Calculated properties

Formula & Symmetry & System & Method & Result & lab value \\
\hline
rhombohedral LiLuSiCO6 & R3 & - & r2SCAN & maximum zone-centre phonon frequency ω_max of the modelled cell 1386 cm-1 & - \\
cubic Li3Bi & Fm-3m & - & PBEsol & maximum zone-centre phonon frequency ω_max of the modelled cell 371.4 cm-1 & - \\
cubic BaSrMnWO6 & F-43m & - & r2SCAN & maximum zone-centre phonon frequency ω_max of the modelled cell 826.5 cm-1; largest local magnetic moment (spin contribution) 4.320 μ_B & - \\
tetragonal MgCdS2 & P-4m2 & - & PBEsol+D4 & maximum zone-centre phonon frequency ω_max of the modelled cell 350.5 cm-1; formation energy referenced to the F-43m phases of MgS and CdS 0.722 meV per atom & - \\
monoclinic CaFeOS & P2_1 & biaxial ε∥ = +2.4%, (100) plane & PET-OMat-S+D3(BJ) (machine-learned potential) & maximum zone-centre phonon frequency ω_max of the modelled cell 525.9 cm-1; energy relative to the unstrained structure 8.403 meV per atom; ⟨σ∥⟩ (tension positive) 3.042 GPa & - \\
triclinic AgAlSiTeSe3 & P1 & - & r2SCAN & maximum zone-centre phonon frequency ω_max of the modelled cell 403.1 cm-1; formation energy referenced to the I-4 phases of AgAlSiTe4 and AgAlSiSe4 10.30 meV per atom & - \\
monoclinic Ir2SOCl2 & Pm & - & HSE06+D3 & maximum zone-centre phonon frequency ω_max of the modelled cell 569.6 cm-1 & - \\
orthorhombic CaCoOS & Cmc2_1 & applied [010]–[100] shear of +1.5% & PBEsol & maximum zone-centre phonon frequency ω_max of the modelled cell 602.5 cm-1; largest local magnetic moment (spin contribution) 1.815 μ_B; energy relative to the unstrained structure 0.405 meV per atom; shear component of the stress tensor 0.555 GPa & unstrained CaCoOS (P63mc): ordered moment = 2.72 μB (for Co, 8 K, neutron powder diffraction) \\